HSEsol gives BaTiO₃ (Amm2, orthorhombic) (-4.5% biaxial strain in the (010) plane, other dimensions held) a theoretical E_g of 3.54 eV. Measurements on unstrained BaTiO3 (perovskite, P4mm) find a band gap of 3.3 eV (approximate).

PBEsol predicts that TiSiC₂ (R3m, rhombohedral) has a theoretical E_g of 1.22 eV.

LAK predicts that Pb₅CdS₆ (C2/m, monoclinic) has a theoretical E_g of 1.39 eV.

HSEsol predicts that perovskite KNiF3 (Pm-3m) has a theoretical E_g of 6.04 eV. Measurements on KNiF3 (Pm-3m) find a band gap of 6.2 eV (cubic perovskite, approximate value).

HSE06 predicts that alpha-NaVO3 (C2/c) (-0.5% biaxial strain in the (100) plane) has a theoretical E_g of 4.81 eV. Experimentally, unstrained NaVO3 (C2/c) has a band gap of 3.1 eV (powder, 295 K, diffuse reflectance).

LDA predicts that a two-dimensional crystal of Sn₂Ge₂S₄TeSe₃ (+1.6% biaxial strain in its plane) has a theoretical E_g of 0.00 eV.

HSE06 gives Cs2LiInCl6 (R-3m) a theoretical E_g of 4.91 eV.

PBE predicts that double perovskite Ba₂CaOsO₆ (+1% biaxial strain in the (111) plane) (remark: not the ground state) has a theoretical E_g of 0.00 eV.

GFN1-xTB (tight binding) gives SnGe₇Si₂ (R3m, rhombohedral) (-1% biaxial strain in the (0001) plane) a theoretical E_g of 0.00 eV.

HSEsol predicts that cubic perovskite PbSnO₃ (Pm3̄m, cubic) (at 5 GPa) has a theoretical E_g of 3.38 eV. As measured, PbSnO3 (Fd-3m) at ambient pressure has a band gap of 2.8 eV (powder, UV-vis diffuse reflectance).

rSCAN gives NbWMo (P3m1) (at 6 GPa) a theoretical E_g of 0.00 eV.

HSEsol predicts that B1 InAs has a theoretical E_g of 0.00 eV. Measurements on InAs (F-43m) find a band gap of 0.35 eV (298 K).

PBE+rVV10L predicts that Ba2TiTaO6 (P4/mmm) (-1% biaxial strain in the (001) plane) has a theoretical E_g of 0.00 eV.

HSE06@PBE predicts that PbSbAsO₆ (P3̄1c, trigonal) has a theoretical E_g of 3.22 eV.

HSE06@PBE predicts that pyrochlore Y₂Hf₂O₇ (Fd3̄m, cubic) (at 16 GPa) has a theoretical E_g of 4.69 eV.

HSE06@PBE gives a two-dimensional crystal of Hf₂ZrS₂Se₄ a theoretical E_g of 1.67 eV.